Calculated properties

At the DFT-HSE06 level, a (0001) slab of Al<sub>2</sub>O<sub>3</sub> (about 9 Å thick, with Ga for the outermost Al) shows a theoretical band-gap energy of 5.60 eV. According to HSE06@PBE, BiPO<sub>4</sub> (001) (Cmcm, orthorhombic) (14.4 Å film) has a theoretical band-gap energy of 5.33 eV. Measurements on bulk BiPO4 (phase not stated) find a band gap of 3.85 eV. At the DFT-HSE06 level, rock-salt NaI (110) (6.8 Å film) shows a theoretical band-gap energy of 3.94 eV. Experiment gives bulk NaI (Fm-3m) a band gap of 5.89 eV. According to GFN1-xTB (tight binding), w-BN has a theoretical band-gap energy of 9.66 eV. Measurements on BN (hexagonal, P63/mmc) find a band gap of 6.4 eV (approximate). At the r2SCAN+D3(BJ) level, the (001) surface of rock-salt ScN (Fm-3m) (4.5 Å film) shows a theoretical band-gap energy of 0.86 eV. In experiments on bulk ScN (Fm-3m), the band gap is 0.9 eV. At the BLYP level, CsCl-type CsAu (Pm-3m, cubic) shows a theoretical band-gap energy of 1.22 eV. As measured, it has an optical gap of 2.6 eV (CsCl type, 298 K). According to PBE0@PBE, In3AlGa2Zn3O12 (Cm) has a theoretical band-gap energy of 3.91 eV. At the PBE0@PBE level, a freestanding sheet of InS (P6<sub>3</sub>/mmc, hexagonal) (2 layers) shows a theoretical band-gap energy of 2.82 eV. Measurements on bulk InS (Pnnm) find a band gap of 1.9 eV (single crystal, 300 K, optical measurements). At the HSE06@PBE level, the (010) surface of SnSiO4 (Cmmm) (6.4 Å film) shows a theoretical band-gap energy of 3.50 eV. At the DFT (LDA) level, 1T-VTe<sub>2</sub> (P-3m1, trigonal) shows a theoretical band-gap energy of 0.00 eV. According to r2SCAN+rVV10, ordered YbSe<sub>0.25</sub>S<sub>0.75</sub> (Pm-3m, cubic) (remark: 4f levels left out) has a theoretical band-gap energy of 2.36 eV. According to DFT-PBE, ordered Sc<sub>0.6</sub>Al<sub>0.4</sub>N (010) (Immm, orthorhombic) (8.9 Å film) has a theoretical band-gap energy of 0.75 eV. According to HSE06@PBE, ordered Zr<sub>0.5</sub>Hf<sub>0.5</sub>O<sub>2</sub> (100) (I-4m2, tetragonal) (8.1 Å film) has a theoretical band-gap energy of 5.86 eV. According to r2SCAN+rVV10, SnHfO<sub>3</sub> (R-3, rhombohedral) has a theoretical band-gap energy of 2.53 eV. At the DFT-PBEsol level, HgTe (110) (F-43m, cubic) (11.7 Å film) shows a theoretical band-gap energy of 0.32 eV. In experiments on bulk HgTe (F-43m), the band gap is 0 eV (a semimetal, at an unstated temperature). At the DFT-r2SCAN level, CdMg<sub>4</sub>ZnO<sub>6</sub> (P1, triclinic) shows a theoretical band-gap energy of 2.54 eV. According to DFT-PBE, rhombohedral LaAlO<sub>3</sub> (11-20) (10.8 Å film) has a theoretical band-gap energy of 3.78 eV. In experiments on bulk LaAlO3 (perovskite, R-3c), the band gap is 5.6 eV. At the WC level, wurtzite ZnS (10-10) (P6<sub>3</sub>mc, hexagonal) (6.6 Å film) shows a theoretical band-gap energy of 2.41 eV. In experiments on bulk ZnS (2H, P63mc), the band gap is 3.91 eV (2 K, gap at Gamma). At the HSE06@PBE level, the (010) surface of GaAl3N4 (Cm) (7.8 Å film) shows a theoretical band-gap energy of 3.74 eV. As measured, Al0.75Ga0.25N (alloy, wurtzite, P63mc) has a band gap of 5.25 eV (film, 300 K, deep-UV photoluminescence). At the DFT-PBEsol level, L1₂-ordered AgPd<sub>3</sub> shows a theoretical band-gap energy of 0.00 eV. According to DFT (LDA), AcH<sub>2</sub> (111) (Fm-3m, cubic) (16.9 Å film) has a theoretical band-gap energy of 0.00 eV. At the DFT-PBE level, the (110) surface of WMoGe2Si2 (P4mm) (4.6 Å film) shows a theoretical band-gap energy of 0.00 eV. At the DFT-PBEsol level, AgAuPb<sub>8</sub> (C222, orthorhombic) shows a theoretical band-gap energy of 0.00 eV. At the DFT-PBEsol level, a freestanding sheet of SiSSe shows a theoretical band-gap energy of 0.58 eV.